Q: What does PBEsol give for ErAs [Fm-3m] (remark: not the ground state)?
A: The V/N is 23.5 Å3/atom.
In experiments on it, the volume is 23.54 Å³/atom (diffraction).

Task: estimate the SevenNet-l3i5 (machine-learned potential) result for CoZn5O6 [P3m1] (under biaxial strain of +1% in the (0001) plane).
Answer: energy relative to the unstrained structure 1.423 meV/atom and direction-averaged in-plane stress σ_ip (positive for tension) 1.819 GPa

Q: What does GFN1-xTB (tight binding) give for GeSi5 [I-4m2] (under biaxial strain of -1% in the (110) plane) (remark: without LO-TO splitting)?
A: The top zone-centre optical mode is 450 1/cm.

Q: What does r2SCAN give for ReSTe [F-43m]?
A: The polycrystalline Poisson's ratio ν (Hill average) is 0.251, the longitudinal sound speed in the polycrystalline material is 4.046 km s⁻¹, the v_t (polycrystal) is 2.334 km s⁻¹ and the Debye temperature from elastic constants is 276.6 K.

Task: estimate the HSE06@PBE result for Ca2ZrSnO6 [P4/mmm] (with the lattice vectors of Pb2ZrSnO6).
Answer: computed energy band gap 3.78 eV

Task: estimate the PBEsol result for TiB [P4/mmm].
Answer: N(E) within ~0.4 eV of E_F 0.568 states/eV per atom

Q: What does rev-vdW-DF2 give for CuGe2SnO5 [P3m1] (uniaxially strained by -0.75% along [1-100])?
A: The computed energy band gap is 0.00 eV.

Task: estimate the PET-OMat-S (machine-learned potential) result for HfV [P-6m2].
Answer: min. optical phonon freq. at Γ (imag. as negative) 97.83 1/cm

Q: What does PBEsol give for Mg3Pb5S7Se [R3m] (+1.6% (0001) biaxial strain, out-of-plane dimension fixed)?
A: The energy relative to the unstrained structure is 4.775 meV/atom and the direction-averaged in-plane stress σ_ip (positive for tension) is 2.073 GPa.

Q: What does GFN1-xTB (tight binding) give for fluorite-type CoSi2 [Fm-3m] (-4.5% biaxial strain in the (001) plane, other dimensions held)?
A: The min. optical phonon freq. at Γ (imag. as negative) is 366.6 1/cm.

Q: What does PBE give for LiHS [Pmc21]?
A: The effective mass of electrons is 0.51 mₑ.

Q: What does PBE give for LiBiTi2O6 [R3] (-2% biaxial strain in the (0001) plane)?
A: The computed energy band gap is 2.69 eV.

Q: What does LAK give for 2H-WS2 [P63/mmc] (-1.5% uniaxial strain along [11-20]) (remark: doubtful)?
A: The effective mass of electrons is 0.53 mₑ.

Task: estimate the PBEsol result for ordered Mo0.5W0.5N [P-6m2] (under biaxial strain of +0.8% in the (10-10) plane).
Answer: c-axis lattice parameter 11.51 angstrom, density ρ 12.61 g/cc, mean nearest-neighbour distance 2.159 angstrom, shortest W–neighbor distance in the first coordination shell 2.143 angstrom, longest W bond length in the first coordination shell 2.196 angstrom and lattice strain Δd/d_0 of the (10-10) planes -0.527 %

Task: estimate the PBEsol result for Al8O8TeSe3 [C2/m] (at p = 7.5 GPa) (remark: doubtful).
Answer: N(E) within ~0.4 eV of E_F 0.037 states/eV per atom

Task: estimate the PBE result for HfV2C2Si [P3m1] (under biaxial strain of -3.6% in the (0001) plane).
Answer: lattice parameter along the a axis 2.988 angstrom, c-axis lattice parameter 9.092 angstrom, density ρ 7.851 g/cc, mean nearest-neighbour distance 2.168 angstrom, shortest C–neighbor distance in the first coordination shell 1.996 angstrom and longest C bond length in the first coordination shell 2.199 angstrom

Task: estimate the LDA (VWN) result for Ti2NbPt [Fm-3m].
Answer: N(E) within ~0.2 eV of E_F 0.958 states/eV per atom and mean Fermi speed 2.848 10⁵ m/s

Task: estimate the PBEsol result for ordered W0.75Mo0.25Si2 [P2/m] (uniaxially strained by +2.4% along [001]).
Answer: N(E) within ~0.4 eV of E_F 0.132 states/eV per atom, energy relative to the unstrained structure 10.60 meV/atom and uniaxial stress (tension positive) 10.33 GPa

Q: What does PBEsol give for BaHfTi2O7 [Imma]?
A: The effective mass of electrons is 1.01 mₑ.

Task: estimate the PET-OMat-S (machine-learned potential) result for Ga4PAs3 [Amm2] (+3% biaxial strain in the (001) plane).
Answer: energy relative to the unstrained structure 12.86 meV/atom and direction-averaged in-plane stress σ_ip (positive for tension) 2.860 GPa

Q: What does r2SCANh give for GaS [R-3m] (under biaxial strain of -2.4% in the (0001) plane)?
A: The computed energy band gap is 2.46 eV.
In experiments on GaS (3-layer polytype, R-3m), the band gap is 2.55 eV (film, room-temperature photoluminescence).

Task: estimate the PBE result for Ti2N2O [Cmc21].
Answer: computed E_g^dir 2.210 eV

Task: estimate the PBE result for PbSi4C4Sn [P3m1].
Answer: V/N 15.1 Å3/atom

Task: estimate the PBE result for ordered Si0.5Ge0.25Sn0.25 [Pm] (under biaxial strain of +1.5% in the (010) plane).
Answer: min. optical phonon freq. at Γ (imag. as negative) 46.11 1/cm